First-principles data

[r²SCAN] PdIn on BeTe(001): interfacial energy per unit area (γ_int) = 0.818 J/m^2
[r²SCAN+rVV10 with HSE06 band edges] F-43m ZnSe(110)/P-3m1 BaMg2Sb2(0001), lattice match 2: barrier height for holes going from the film to the substrate = -1.05 eV, barrier height for electrons going from the substrate to the film = 0.129 eV
[HSE06 with spin–orbit coupling] Ga0.4375In0.5625As/AlSb0.375As0.625, pseudomorphic on InP(001): barrier height for electrons going from the first layer to the second layer = 0.818 eV, barrier height for holes going from the first layer to the second layer = 0.104 eV, calculated energy gap of the first layer = 0.601 eV, calculated energy gap of the second layer = 1.52 eV
[r²SCAN+rVV10 with HSE06 band edges] R-3m B6As(01-12)/P21/m V2O5(001): barrier height for holes going from the film to the substrate = 0.919 eV, barrier height for electrons going from the substrate to the film = 1.48 eV
[HSE06 with spin–orbit coupling] Ga0.8125In0.1875As/AlP0.5As0.5, pseudomorphic on GaAs(001): barrier height for electrons going from the first layer to the second layer = 0.0593 eV, barrier height for holes going from the first layer to the second layer = 0.829 eV, calculated energy gap of the first layer = 1.03 eV, calculated energy gap of the second layer = 1.92 eV
[r²SCAN+rVV10 with HSE06 band edges] Fd-3m Si(111)/I23 Bi12SiO20(110): barrier height for holes going from the film to the substrate = 1.96 eV, barrier height for electrons going from the substrate to the film = -0.295 eV
[r²SCAN with HSE06 band edges] Pt3Sb on amorphous HfO2 (remark: a learned potential made the glass; doubtful): p-type barrier height = 3.08 eV
[r²SCAN+rVV10 with HSE06 band edges] ZrSe2 on MoTe2 (remark: this method failed a lab check: barrier for holes): barrier height for holes going from the bottom layer to the top layer = 0.768 eV
[r²SCAN+rVV10] I4/mmm SnF4(001)/Fm-3m HgF2(100) interface: work of separation per unit area = 0.711 J/m^2, minimum distance across the interface d_min = 2.58 Å, interfacial dipole = 0.495 eV
[r²SCAN+rVV10 with HSE06 band edges] I41/amd YPO4(100)/I41/amd ScVO4(100): barrier height for holes going from the film to the substrate = -0.298 eV, barrier height for electrons going from the substrate to the film = 3.43 eV
[r²SCAN] dicalcium lead tetraoxide (Ca2PbO4) in Pbam, No. 55: atomic volume = 13.8 A^3/atom; vs expt.: volume = 13.73 Å³/atom (diffraction)
[r²SCAN+rVV10 with HSE06 band edges] Fm-3m LiCl(100)/Aea2 Si2CN4(100): barrier height for holes going from the film to the substrate = -1.32 eV, barrier height for electrons going from the substrate to the film = 0.808 eV
[HSE06 with spin–orbit coupling] Ge0.21875Si0.78125/Ge0.4375Si0.5625, pseudomorphic on Si0.75Ge0.25(001): barrier height for electrons going from the first layer to the second layer = 0.127 eV, barrier height for holes going from the first layer to the second layer = -0.215 eV, calculated energy gap of the first layer = 1.02 eV, calculated energy gap of the second layer = 0.936 eV
[r²SCAN+rVV10 with HSE06 band edges] film of Fm-3m Pt(100) on Pmc21 AlGaN2(100) [wurtzite (11-20)], lattice match 4 (remark: this method failed a lab check: a barrier's change between two metals on one substrate): n-type barrier height = 2.29 eV, p-type barrier height = 2.10 eV
[r²SCAN+rVV10] Fm-3m LaBi(100)/P42/mnm MgSb2O6(100) interface: minimum distance across the interface d_min = 2.19 Å, interfacial dipole = -2.48 eV
[r²SCAN+rVV10] P213 PtAl(100)/Fm-3m SrS(100) interface (remark: this method failed a lab check: work of separation): work of separation per unit area = 0.857 J/m^2
[r²SCAN+rVV10 with HSE06 band edges] Fm-3m KCl(110)/Pmn21 Ag3PS4(100): barrier height for holes going from the film to the substrate = -2.57 eV, barrier height for electrons going from the substrate to the film = 1.73 eV
[r²SCAN] GaTi4C3 MAX phase: formation energy per atom = -0.94 eV/atom
[r²SCAN+rVV10] Ia-3 Lu2O3(110)/R3m GeTe(11-20) interface: work of separation per unit area = 0.779 J/m^2, minimum distance across the interface d_min = 1.91 Å, interfacial dipole = -1.81 eV
[r²SCAN+rVV10 with HSE06 band edges] P42/mnm ZnF2(100)/Ia-3 La2O3(110): barrier height for holes going from the film to the substrate = -2.91 eV, barrier height for electrons going from the substrate to the film = -1.67 eV
[r²SCAN+rVV10 with HSE06 band edges] Fm-3m CaF2(111)/P-3m1 SrMg2As2(0001): barrier height for holes going from the film to the substrate = -6.44 eV, barrier height for electrons going from the substrate to the film = 1.20 eV
[r²SCAN] Fe6Be2N in Fm-3m: formation energy per atom = 0.01 eV/atom
[r²SCAN+rVV10 with HSE06 band edges] 2D heterostructure SnS2/GaS: barrier height for electrons going from the bottom layer to the top layer = -1.41 eV
[r²SCAN+rVV10] I4/mmm In(001) on Fm-3m MgO(100) (remark: this method failed a lab check: work of separation): work of separation per unit area = 0.415 J/m^2